## 24R-SiC (space group R3m)
HSE results
computed electronic band gap: 2.60 eV
lab value: band gap 2.73 eV (24-layer polytype, the lowest indirect exciton gap, at an unstated temperature)

## Lu6CoBi2 (space group P-62m)
GGA-PBEsol results
theoretical density: 11.38 g cm⁻³
formation energy with respect to competing phases: 6 meV/atom
density of states at the Fermi level: 1.09 per eV per atom

## ZrGe (space group Pnma)
r²SCAN results
electron-phonon resistivity at 300 K along the direction of highest conductivity: 25.02 micro-ohm cm

## AgKPt (space group Imma)
Ziman's formula (on r2SCAN's electron-phonon coupling, with PBEsol's spin-orbit correction) results
relative increase in electron-phonon resistivity with temperature at 300 K in r²SCAN (spin-orbit correction included, if any): 0.342 % per K